First-principles data

hexagonal close-packed Ni
functional: r²SCAN
average volume per atom: 10.5 Å³ per atom
measured: Ni (Fm-3m): volume 10.94 Å³/atom (293 K, diffraction)

AlPS4 (space group I222, no. 23)
functional: MACE-MPA-0+D3(BJ) (machine-learned potential)
remark: doubtful: it relaxed to a cell whose proportions differ from the given one's by over 8%
frequency of the lowest Γ-point optical mode (negative values denote imaginary frequencies): 62.91 cm^-1

Ti4AlN3 MAX phase, -2% biaxial strain in the (0001) plane
functional: PET-MAD-S 1.6 (machine-learned potential)
remark: without LO-TO splitting
ω_max(Γ): 616 cm^-1
measured: unstrained Ti4AlN3 (P63/mmc): highest zone-centre phonon 592 cm⁻¹ (300 K, Raman scattering)

LiScS2 (space group P3m1, no. 156), +0.5% biaxial strain in the (0001) plane
functional: PBE+D3(BJ)
strain along the (0001) plane normal: -0.503 %

MnGe3S2Se2 (space group Imm2), +1.5% biaxial strain in the (001) plane
functional: GGA-PBE
cell parameter a: 5.573 angstrom
cell length b: 5.607 angstrom
unit cell dimension c: 10.92 angstrom
mass per unit volume: 4.816 g/cm3
avg. NN distance rNN: 2.619 angstrom
shortest Mn–X distance (X in the first shell): 2.504 angstrom

CdCl2, sheet, +1% uniaxial strain in its plane, at right angles to a shortest lattice vector
functional: GGA-PBE
E_vac − E_CBM: 4.18 eV

tetragonal BaTiO3 (space group P4mm), +2.4% biaxial strain in the (110) plane
functional: GGA-PBE
average volume per atom: 13.8 Å³ per atom
measured: unstrained BaTiO3 (P4mm): volume 12.86 Å³/atom (diffraction)

NbMoN (space group P3m1, no. 156)
functional: TPSS
average volume per atom: 13.1 Å³ per atom